DFT results

quartz (silica) (P3₂21, #154), (0001) surface plane, film thickness 9.2 Å | vdW-DF | electron affinity χ 5.01 eV; vs expt.: SiO2 (amorphous): electron affinity 0.9 eV (298 K)
zincblende Si₀.₅Ge₀.₅(110), 7.9 Å film with H-terminated surfaces | optB88-vdW | electron affinity χ 3.32 eV
CaCdBr4, sheet | DFT-HSE06 | electron affinity χ 3.69 eV
Cd3Br4Cl2 (P-1), sheet, 2 layers | HSE06@PBE | electron affinity χ 3.78 eV
WMoSe4 (C2/m), sheet, 2 layers | r2SCAN+D3(BJ) | electron affinity χ 3.88 eV
ordered In₀.₄Ga₀.₆Sb(100) (Imm2, #44), film thickness 6.7 Å | WC | electron affinity χ 4.35 eV
Al2 C3 Ga2(112̄0) (R3̄m, #166), film thickness 5.0 Å | PBE+D3(BJ) | electron affinity χ 4.43 eV
WMoO6 (Amm2), sheet, 1 layer | DFT (LDA) (remark: doubtful) | electron affinity χ 8.88 eV
beta-silicon nitride(0001), film thickness 5.9 Å | DFT-HSE06 | electron affinity χ 3.50 eV; vs expt.: Si3N4 (amorphous): electron affinity 2 eV
germanium-III(001), 5.3 Å film with H-terminated surfaces | HSE06@PBE | electron affinity χ 3.14 eV
As1 Ge3 P2, 2D slab | DFT-PBE (remark: doubtful) | electron affinity χ 3.98 eV
Ca3S2Se (P-6m2), (11-20) surface, 4.0 Å film | DFT-r2SCAN | electron affinity χ 2.21 eV
Bi1 Ge1 Sb1 Te4 (Pm, #6), 2D slab, number of layers: 2 | r2SCAN+rVV10 (remark: doubtful) | electron affinity χ 4.19 eV
orthorhombic SrCuO₂(001), film thickness 8.0 Å | DFT (LDA) | electron affinity χ 3.51 eV
HgSbS3, sheet | DFT-PBEsol | electron affinity χ 4.92 eV
zirconia (ZrO₂) (P4₂/nmc, #137), (100) surface plane, film thickness 5.4 Å | DFT (LDA) | electron affinity χ 2.52 eV; vs expt.: ZrO2 (phase not stated): electron affinity 2.07 eV
wurtzite copper(I) chloride(112̄0) (P6₃mc, #186), film thickness 5.6 Å | PBE+D3(BJ) | electron affinity χ 3.35 eV
sphalerite (zinc sulfide), (110) surface plane, film thickness 9.5 Å | PBE0@PBE | electron affinity χ 2.94 eV; vs expt.: electron affinity 3.8 eV ((110) face, photoemission ionisation energy minus band gap)
C2 F1 Sc3(112̄0) (P3̄m1, #164), film thickness 5.0 Å | DFT-HSE06 | electron affinity χ 2.72 eV
Ge2SeTe (Pmc21), sheet, 2 layers | HSE06@PBE (remark: doubtful: the cells may differ in a second way, such as a distortion that only some of them made, so their differences needn't come from the stated change) | electron affinity χ 3.39 eV
O3-type sodium chromium disulfide(112̄0), film thickness 7.1 Å | DFT-PBEsol | electron affinity χ 3.92 eV
ordered Ga₀.₅Al₀.₅N, (110) slab, approx. thickness: 8 Å, orientation: {100} (parent cubic basis) | DFT-r2SCAN | electron affinity χ 2.98 eV
S1 Se5 Sn3, 2D slab | DFT-HSE06 (remark: doubtful) | electron affinity χ 4.84 eV
silver perrhenate (AgReO₄) (I4₁/a, #88), (001) surface plane, film thickness 5.7 Å | HSE06@PBE | electron affinity χ 4.67 eV
Hf2ZrSe6, sheet | DFT-PBEsol | electron affinity χ 5.10 eV
ordered InP₀.₆Sb₀.₄(100) (Imm2, #44), film thickness 6.5 Å | DFT-r2SCAN | electron affinity χ 4.41 eV
bronze-phase titanium dioxide(100), film thickness 11.7 Å | HSEsol | electron affinity χ 4.23 eV; vs expt.: TiO2 (rutile, P42/mnm): electron affinity 4 eV
diamond cubic Si (Fd-3m), (001) surface, 5.4 Å film, hydrogen-capped | DFT (LDA) | electron affinity χ 3.60 eV
Hf1 S4 Sn1 (C2/m, #12), 2D slab, number of layers: 2 | DFT (LDA) (remark: doubtful: the k-points may have missed a band edge, or a crossing of bands) | electron affinity χ 6.57 eV
ZrSiO4 (I-4m2), (100) surface, 3.7 Å film | RPBE | electron affinity χ 3.32 eV
Ge2SSe (Pmc21), sheet, 1 layer | rev-vdW-DF2 | electron affinity χ 3.48 eV
indium monosulfide (InS), 2D slab | DFT-HSE06 | electron affinity χ 4.30 eV